Simulation summary

compound & space group & functional & result & observed \\
\hline
Ni & Fm-3m & GGA-PBEsol & elastic constant C12 183.6 GPa; elastic constant C44 148.2 GPa; largest local magnetic moment (spin contribution) 0.605 μB & C12 = 153 GPa (298 K), C44 = 118.5 GPa (single crystal, 298 K, demagnetised), ordered moment = 0.6 μB (for Ni, reduced to saturation at 0 K) \\
Co & Fm-3m & r²SCAN & elastic constant C12 170.9 GPa; elastic constant C44 164.6 GPa; largest local magnetic moment (spin contribution) 1.969 μB; ν (Hill average) 0.281; speed of sound (longitudinal, polycrystalline) 6.224 km s⁻¹; transverse acoustic velocity vT in polycrystalline form 3.432 km s⁻¹ & C12 = 160 GPa (298 K), C44 = 92 GPa (298 K), Poisson's ratio = 0.337 (β (fcc), 298 K); Co (P63/mmc): longitudinal speed of sound = 5.732 km/s, transverse speed of sound = 3.04 km/s (polycrystal); Co (cubic close-packed (fcc), nanocrystalline, Fm-3m): ordered moment = 1.8 μB (film, 21.6 nm, for Co, 300 K, SQUID magnetometry) \\